Computed values

crystal  symmetry  system  experimental value  functional  remark  result
hexagonal Nb2SiC  #194  biaxially strained by +1% in the (0001) plane  -  OFR2  -  mean density of states in a window of roughly ±0.2 eV centred on EF 0.336 states/eV per atom; strain energy 1.997 meV atom⁻¹; average in-plane stress (tensile positive) 2.473 GPa
orthorhombic TiB4  #71  -  -  TM  doubtful: it includes the strain energy of another functional's geometry  enthalpy of formation -0.24 eV/atom
monoclinic Ag2Al2S3Te  #5  ε = +1.6% along [001], all other strain components zero  -  GGA-PBEsol  -  me* 0.18 mₑ
orthorhombic FeCoPtNi5  #25  -  -  PET-OMat-S (machine-learned potential)  -  lowest zone-center optical phonon frequency (negative if imaginary) 118.2 cm^-1
WMo3S4Se2Te2  P3m1  P3m1 order with 0% unlike pairs  -  HSE06+D3(BJ)  -  calculated band gap Eg 0.00 eV
trigonal ordered Ta0.5Nb0.5Co2  #164  ordered, space group P-3m1, 38% unlike pairs  -  r²SCAN  -  magnetization M 1.16 μB/atom
tetragonal ZnAt2  #122  -  -  HSE  -  elastic-constant Debye temperature TD 81.24 K
SnHfS3Te  P3m1  -  -  r²SCAN+rVV10  -  ρ 5.752 g/cc; mean nearest-neighbour distance 2.628 angstrom; a-axis lattice constant 3.740 angstrom; c-axis lattice parameter 12.42 angstrom; mean distance between the hafnium site and the 6 closest atoms 2.564 angstrom
monoclinic MnV2O2F8  #12  pressure: 1 GPa  -  rev-vdW-DF2  -  a-axis lattice constant 8.447 angstrom; unit cell dimension b 6.546 angstrom; c-axis lattice parameter 7.267 angstrom; ρ 3.127 g/cc; mean nearest-neighbour distance 1.781 angstrom; mean distance between the manganese site and the 6 closest atoms 2.050 angstrom
monoclinic Si7C  #6  biaxially strained by +3% in the (100) plane  -  MACE-MPA-0 (machine-learned potential)  -  strain energy 15.65 meV atom⁻¹; average in-plane stress (tensile positive) 4.591 GPa
rhombohedral CuCrTe2  #166  pressure: 8 GPa  -  r²SCAN  doubtful: it relaxed to a cell whose proportions differ from the given one's by over 8%  mean atomic volume 23.9 Å³/atom
monoclinic HfZrSi2O8  #6  at the lattice parameters of HfZrTi2O8  -  GGA-PBEsol  -  hole conductivity effective mass (directional harmonic mean) 1.822 mₑ
tetragonal TiFe2Cd  #123  -  -  SevenNet-0 (machine-learned potential)  doubtful: it relaxed to a cell whose proportions differ from the given one's by over 8%  mean atomic volume 14.6 Å³/atom
F  Cmce  -  -  r²SCAN+D3(BJ)  doubtful  mean atomic volume 12.8 Å³/atom
monoclinic Bi3SbSeTe5  #6  biaxially strained by +0.5% in the (001) plane  -  HSE06+D3  -  maximum distance from Sb to its first-shell neighbors 3.177 angstrom; strain along the (001) plane normal -0.469 %
trigonal HgAsSb  #156  biaxially strained by +2% in the (0001) plane  -  DFT-LDA  -  average in-plane stress (tensile positive) 1.319 GPa
TiMoAs2  Pmc21  -  -  r²SCAN  -  mean density of states in a window of roughly ±0.2 eV centred on EF 0.407 states/eV per atom
monoclinic GaAl4AsSb4  #8  -  -  HSE  -  calculated lowest direct band-gap energy E_dir 1.680 eV
trigonal In3Ga2BAs6  #156  -  -  GGA-PBEsol  -  enthalpy of formation -0.03 eV/atom
TiSiC2  P63mc  -1.5% uniaxial strain along [11-20]  -  GGA-PBEsol  -  mean atomic volume 11.5 Å³/atom
Zn2GeO4  R-3  -1% uniaxial strain along [0001]  unstrained Zn2GeO4 (R-3): highest zone-centre phonon = 802 cm⁻¹ (micro-Raman)  GGA-PBEsol  without LO-TO splitting  highest-frequency Γ mode without LO–TO splitting 773 cm^-1
hexagonal Zr6ZnBi2  #189  -  -  r²SCAN+SOC  -  mean density of states in a window of roughly ±0.2 eV centred on EF 0.514 states/eV per atom
cubic YRu  #221  -  -  HSE  -  second-order elastic constant C44 42.71 GPa; Voigt-Reuss-Hill Poisson ratio ν_VRH 0.300; polycrystalline longitudinal elastic wave velocity vl 4.892 km s⁻¹; aggregate shear-wave velocity VS 2.614 km s⁻¹; elastic-constant Debye temperature TD 323.7 K
monoclinic Hf2Sn3Se10  #12  (001) biaxial strain, ε∥ = +1.5%, ε⊥ = 0  -  HSE06+D3(BJ)  -  calculated lowest direct band-gap energy E_dir 0.817 eV